zinc-blende scandium nitride by GW (G0W0@PBE) -> calculated band gap 3.49 eV; vs experiment: ScN (Fm-3m): band gap = 0.9 eV
WMo3S4Se4 (P3m1), sheared by +5.4% between the [11-20] and [1-100] axes by rev-vdW-DF2 -> calculated band gap 0.20 eV
PtPdSe2S2 (P2_1/c), biaxially strained by +1.6% in the (001) plane, cell otherwise fixed by PBEsol -> calculated band gap 0.36 eV
germanium difluoride (GeF2) (P2_12_12_1) by rev-vdW-DF2 -> calculated band gap 4.08 eV
PbRe2O6 (R-3m), under uniaxial strain of -2.4% in the [0001] direction by r2SCAN -> calculated band gap 0.00 eV
WPCl (P-6m2) by optB86b-vdW -> calculated band gap 0.00 eV
YNbO4 (P-4m2) by PBEsol -> calculated band gap 1.66 eV; vs experiment: YNbO4 (C2/c): band gap = 4.4 eV (transmittance)
SnBiSbTe4, sheet by HSE06@PBE -> calculated band gap 0.87 eV
cubic barium titanate, -1.6% isotropic strain within the (001) plane by HSE06 -> calculated band gap 3.08 eV; vs experiment: unstrained BaTiO3 (Pm-3m): band gap = 3.41 eV (thermal gap from high-temperature equilibrium conductivity (above 600 C), conductivity minimum vs PO2)
GeSe, sheet, +3% biaxial strain in its plane by HSE06 -> calculated band gap 1.79 eV
Y2GeSiO7 (Cm), biaxially strained by +1.5% in the (010) plane, cell otherwise fixed by HSE06@PBE -> calculated band gap 5.98 eV
SnGe3Se2Te2 (Pm) by PBE0@PBE -> calculated band gap 1.17 eV